Calculated properties

IrHfLiSi in F-43m
functional: PBEsol
volume: 14.3 Å³ per atom

Zn4NiZr5 in P4/mmm
functional: PBEsol
volume: 17.4 Å³ per atom

PdCo in Pmma, (001) in-plane biaxial strain of -1.5%
functional: MEAM (force field)
volume: 12.6 Å³ per atom

CdAu2GeS3Te in Cm
functional: MACE-MPA-0 (machine-learned potential)
volume: 26.8 Å³ per atom

ordered Hg0.2Zn0.8S in I-4
functional: Stillinger-Weber (force field)
volume: 20.8 Å³ per atom

In4Y in P21/m
functional: rev-vdW-DF2
volume: 25.3 Å³ per atom

Ag2Se in Pn-3m
functional: AM05
volume: 30.9 Å³ per atom
observed: Ag2Se (P212121): volume 19.86 Å³/atom (290 K, diffraction)

stannite-type ZnCu2GeSe4, +3% [110] uniaxial strain
functional: r²SCAN+rVV10
volume: 21.7 Å³ per atom
observed: unstrained ZnCu2GeSe4 (I-42m): volume 21.73 Å³/atom (diffraction)

In3NiCo2 in P4/mmm
functional: r2SCAN
remark: doubtful
volume: 15.1 Å³ per atom

SnTeSe4 in C2/m
functional: rev-vdW-DF2
volume: 26.7 Å³ per atom

VHf2S2Se4 in P-3m1
functional: rVV10
volume: 23.2 Å³ per atom

AgAuGa2Se4 in Fmm2
functional: PBEsol
volume: 24.5 Å³ per atom

CdSc2O4 in P-42m
functional: r2SCAN
volume: 16.6 Å³ per atom

CoLa2MgO6 in R-3, -0.8% [0001] uniaxial strain
functional: PBEsol
volume: 11.2 Å³ per atom

In2CuSnNi2 in P-6m2
functional: PBEsol
volume: 16.9 Å³ per atom

Al2O3 in P63/mmc
functional: LDA+U
volume: 8.9 Å³ per atom
observed: Al2O3 (R-3c): volume 8.47 Å³/atom (diffraction)

Ag2Cs4PAs in Amm2, (100) in-plane biaxial strain of +1.6%
functional: PBEsol
volume: 34.8 Å³ per atom

MoO3 in Cmcm
functional: BEEF-vdW
remark: doubtful: it relaxed to a cell whose proportions differ from the given one's by over 8%
volume: 14.1 Å³ per atom
observed: MoO3 (Pnma): volume 12.69 Å³/atom (diffraction)

Cu2BaO2 in I41/amd
functional: r2SCAN
volume: 16.5 Å³ per atom
observed: volume 16.48 Å³/atom (diffraction)

Rh6TiHf3Y2 in I4mm
functional: PBEsol
volume: 17.5 Å³ per atom

Ca2Fe2Pb2C in C2/m, -4.5% biaxial strain in the (001) plane
functional: PET-OMAD-S (machine-learned potential)
volume: 19.0 Å³ per atom

Ru7Ge4 in Imm2
functional: PBEsol
volume: 14.1 Å³ per atom

BeZnO2 in I-42d
functional: MACE-MPA-0 (machine-learned potential)
volume: 9.3 Å³ per atom

V2Ti2C3 in C2/m, (001) in-plane biaxial strain of -1.5%
functional: GFN1-xTB (tight binding)
volume: 9.8 Å³ per atom